First-principles data

Ag2MnN2 (P-3m1) was studied in r²SCAN, where its net spin moment equals 0.52 Bohr magnetons per atom.
Within GGA-PBE, tetragonal cesium gold indium bromide (Cs₂AuInBr₆) (I4/mmm) (same cell size and shape as Cs₂AgInBr₆) is found to have a frequency of the lowest Γ-point optical mode (negative values denote imaginary frequencies) of 11.04 1/cm.
Within vdW-DF-C09, rhombohedral bismuth cobalt oxide (BiCoO₃) (R3c) is found to have a calculated band-gap energy of 0.00 eV. Experimentally, BiCoO3 (tetragonal perovskite, P4mm) has a band gap of 1.7 eV (powder, soft X-ray emission and absorption).
CuSbS2 (R3m) (at 8 GPa) was studied in GGA-PBEsol, where its DOS within ~0.2 eV of EF equals 0.559 states/eV per atom and its ⟨vF⟩ equals 5.114 10⁵ m/s.
Within r²SCAN, orthorhombic Ga₃Al₃P₅As (Pmm2) is found to have a calculated minimum direct band gap of 1.851 eV.
orthorhombic ordered Mg₀.₆₂₅Cd₀.₃₇₅S (P222) was studied in GGA-PBEsol, where its calculated band-gap energy equals 2.30 eV.
zinc blende GaAs was studied in GW (G0W0@PBE), where its calculated band-gap energy equals 1.21 eV. In the lab, it shows a band gap of 1.42 eV (300 K, bulk).
Within GGA-PBEsol, tetragonal BaTiO₃ (P4mm) (+2% [100] uniaxial strain, lateral dimensions fixed) is found to have a frequency of the lowest Γ-point optical mode (negative values denote imaginary frequencies) of -217.7 1/cm.
Within PBE+U, monoclinic CsFeGe₃O₈ (C2) is found to have a lattice constant a of 10.45 Å, a b-axis length of 12.86 Å, a c lattice constant of 7.582 Å and a lattice parameter β (conventional cell) of 113.2 °.
A sheet of gallium sulfide (GaS) (+4.8% in-plane biaxial strain) was studied in PBEsol+D3(BJ), where its valence band maximum below the vacuum level equals 6.04 eV.
rock salt ZrAs was studied in PW91, where its DOS within ~0.2 eV of EF equals 0.509 states/eV per atom, its ⟨vF⟩ equals 7.279 10⁵ m/s, its Hill-averaged shear modulus GH equals 61.20 GPa, its E_VRH equals 157.4 GPa, its single-crystal elastic constant C11 equals 295.8 GPa and its single-crystal elastic constant C12 equals 36.20 GPa.
Within PET-OMAD-S (machine-learned potential), enargite-type Cu₃PSe₄ ((100) biaxial strain, ε = -0.5%) is found to have an energy relative to the unstrained structure of 0.391 meV atom⁻¹ and a half-trace of the in-plane stress tensor (compression negative) of -0.626 GPa.
monoclinic ordered Sn₀.₂₅Ge₀.₇₅Se (Pm) (uniaxial [010] strain of -0.75%) was studied in LDA, where its energy relative to the unstrained structure equals 0.283 meV atom⁻¹ and its uniaxial stress (+ tensile, − compressive) equals -0.500 GPa.
Within GGA-PBEsol, a sheet of GeGa2Te4 is found to have a frequency of the lowest Γ-point optical mode (negative values denote imaginary frequencies) of -37.07 1/cm.
Within LDA, Al2PAs (R3m) (-1% biaxial strain in the (0001) plane) is found to have a V/N of 20.8 Å^3/atom.
monoclinic ordered Zr₀.₅Hf₀.₅O₂ (P2₁/c) (uniaxial [001] strain of -1.5%) was studied in GGA-PBEsol, where its energy relative to the unstrained structure equals 1.540 meV atom⁻¹ and its uniaxial stress (+ tensile, − compressive) equals -2.513 GPa.
MgCuO2 (R-3m) was studied in GGA-PBE, where its DOS within ~0.2 eV of EF equals 0.795 states/eV per atom, its ⟨vF⟩ equals 1.337 10⁵ m/s, its spin polarization near EF equals -99.85 %, its max. atomic spin moment ms equals 0.595 μB and its energy per atom referenced to the Pm structure equals -15.24 meV atom⁻¹.
A sheet of molybdenum telluride (MoTe₂) (-1% in-plane biaxial strain) was studied in CHGNet 0.3.0 (machine-learned potential), where its energy relative to the unstrained structure equals 1.987 meV atom⁻¹ and its average in-plane stress σ2D (+ tensile, − compressive) equals -0.831 N/m.
orthorhombic SiSe₂ ((100) biaxial strain, ε = +0.5%) was studied in rev-vdW-DF2, where its orientationally averaged effective hole mass (harmonic average) equals 1.221 m₀.
rhombohedral Zn₃CO (R32) was studied in rev-vdW-DF2, where its V/N equals 14.1 Å^3/atom.
hexagonal cadmium zinc oxide (CdZn₂O₃) (P6₃mc) was studied in GGA-PBEsol, where its compression modulus equals 125 GPa.
hexagonal Sc₂F₃Cl₃ (P6̄m2) (same cell size and shape as Lu₂F₃Cl₃) was studied in BLYP, where its CBM effective mass equals 1.62 m₀.
rock salt CsF was studied in LDA, where its V/N equals 24.7 Å^3/atom. Experiment gives CsF (Fm-3m) a volume of 27.11 Å³/atom (diffraction).
Within WC, monoclinic Co-Ni-Cu compound Co₃Ni₄Cu (P2/m) is found to have a net spin moment of 0.93 Bohr magnetons per atom.